Within GLLB-SC, monoclinic Nb2O15Pb2Se4 (space group C2/c) (geometry: r2SCAN) is found to have a calculated least direct gap of 4.38 eV.
Within B3LYP, orthorhombic Ba2HgS5 (space group Pnma) (lattice parameters and atomic positions from r2SCAN+rVV10) is found to have a calculated least direct gap of 3.08 eV.
As measured, O2Ti (P42/mnm) has a smallest direct gap of 3.2 eV (rutile). rutile O2Ti (space group P4_2/mnm) was studied in HSE, where its calculated least direct gap equals 3.43 eV.
orthorhombic BaCoF4 (space group Cmc2_1) was studied in HSE, where its calculated least direct gap equals 5.16 eV.
Within LAK, SnP2S6 (space group R3) is found to have a calculated least direct gap of 1.90 eV.
tetragonal Ag2KS4Sb (space group I-42m) was studied in B3LYP, where its calculated least direct gap equals 2.43 eV.
Measurements on ErFeO3 (Pnma) find a band gap of 2.1 eV (nanostructure). Within r2SCAN+D4, orthorhombic ErFeO3 (space group Pnma) (remark: 4f levels left out) is found to have a calculated least direct gap of 1.63 eV.
yellow-phase CsI3Pb (lattice parameters and atomic positions from r2SCAN+rVV10) was studied in G0W0 from HSE06, where its calculated least direct gap equals 4.14 eV.
Experiment gives SeSn (Pnma) a smallest direct gap of 1.3 eV. orthorhombic SeSn (space group Pnma) was studied in GGA-PBEsol, where its calculated least direct gap equals 0.45 eV.
Within G0W0 from HSE06, monoclinic AsCs3Nb2Se11 (space group Cc) (lattice parameters and atomic positions from r2SCAN+rVV10) is found to have a calculated least direct gap of 2.69 eV.
Within r²SCAN, orthorhombic CrO3Sm (remark: 4f levels left out) is found to have a calculated least direct gap of 2.56 eV.
Experiment gives MoNa2O4 (Fd-3m) an optical gap of 4.57 eV (absorption edge from [F(R)hv]^2 plot, UV-Vis diffuse reflectance). cubic MoNa2O4 (space group Fd-3m) was studied in HSE, where its calculated least direct gap equals 6.16 eV.